| crystal | space group | expt. | functional | result |
|---|---|---|---|---|
| cubic perovskite barium metasilicate | - | - | HSE06 | computed direct gap Eg^dir 3.15 eV |
| SnMgLa₂O₆ | P2₁/c | - | HSE06 | computed direct gap Eg^dir 6.02 eV; computed fundamental gap including spin–orbit effects 5.78 eV |
| Ti8O13 | P-1 | - | HSE06 | computed direct gap Eg^dir 1.88 eV; theoretical density 4.30 g/cm³; E_compound − E_competing phases 10 meV atom⁻¹ |
| inverse spinel magnesium thioindate | Imma | - | HSE06 | computed direct gap Eg^dir 2.04 eV |
| Ruddlesden-Popper dibarium stannate | - | - | HSE06 | computed direct gap Eg^dir 4.72 eV |
| InSiS₃ | P1 | - | HSE06 | computed direct gap Eg^dir 3.57 eV; computed fundamental gap including spin–orbit effects 3.50 eV |
| GdLiO₂ | Pnma | - | HSE06 | computed direct gap Eg^dir 5.98 eV; computed fundamental gap including spin–orbit effects 5.93 eV |
| NbCuK₂S₄ | Fddd | - | HSEsol | computed direct gap Eg^dir 3.22 eV; computed fundamental gap including spin–orbit effects 3.02 eV; theoretical density 2.92 g/cm³; E_compound − E_competing phases -5 meV atom⁻¹ |
| Al2CTe | I-42d | - | HSE06 | computed direct gap Eg^dir 1.40 eV; computed fundamental gap including spin–orbit effects 1.26 eV |
| In₆PtGe₂O₉ | Fm3̄m | - | HSE06 | computed direct gap Eg^dir 2.71 eV |
| indium oxide bromide | Pmmn | - | HSE06 | computed direct gap Eg^dir 3.51 eV |
| BiCa₂K₃O₆ | C2/m | - | HSE06 | computed direct gap Eg^dir 3.47 eV; computed fundamental gap including spin–orbit effects 3.37 eV |
| YNbN2 | P63/mmc | - | HSE06 | computed direct gap Eg^dir 0.76 eV |
| Au2SnSeS2 | Cmc21 | - | HSE06+D3 | computed direct gap Eg^dir 2.18 eV; computed fundamental gap including spin–orbit effects 2.00 eV; theoretical density 7.34 g/cm³; E_compound − E_competing phases 115 meV atom⁻¹ |
| wolframite-type magnesium molybdate | P2/c | MgMoO4 (C2/m): band gap 4.97 eV (single crystal, optical absorption edge) | HSE06 | computed direct gap Eg^dir 3.94 eV; computed fundamental gap including spin–orbit effects 3.94 eV |
| Mo₂MgLa₄O₁₂ | R3̄ | - | r2SCAN+U | computed direct gap Eg^dir 1.49 eV |
| TaCu₃Se₃S | R3m | - | HSE06 | computed direct gap Eg^dir 3.18 eV; computed fundamental gap including spin–orbit effects 2.53 eV; theoretical density 5.73 g/cm³; E_compound − E_competing phases -1 meV atom⁻¹ |
| Zn₄CdTe₅ | I4̄ | - | HSE06 | computed direct gap Eg^dir 2.14 eV |
| Bi₂Li₄O₅ | P1̄ | - | HSE06 | computed direct gap Eg^dir 3.59 eV |
| Zn₂BaO₃ | Immm | - | HSE06 | computed direct gap Eg^dir 3.68 eV; computed fundamental gap including spin–orbit effects 3.14 eV; theoretical density 6.57 g/cm³; E_compound − E_competing phases 44 meV atom⁻¹ |
| RhSbAs | P2₁/c | band gap 0.4 eV (ceramic, 300 to 500 K, thermal gap, approximate, resistivity vs temperature) | r2SCAN+rVV10 | computed direct gap Eg^dir 0.53 eV |
| Al2GeTe | I-42d | - | HSE06+D3 | computed direct gap Eg^dir 1.56 eV; computed fundamental gap including spin–orbit effects 1.40 eV; theoretical density 4.10 g/cm³; E_compound − E_competing phases 25 meV atom⁻¹ |
| AlCa₃Sb₃ | Pnma | band gap 0.65 eV | HSE06 | computed direct gap Eg^dir 0.80 eV |
| Sc₂Se₂S | C2/m | - | HSE06 | computed direct gap Eg^dir 2.37 eV |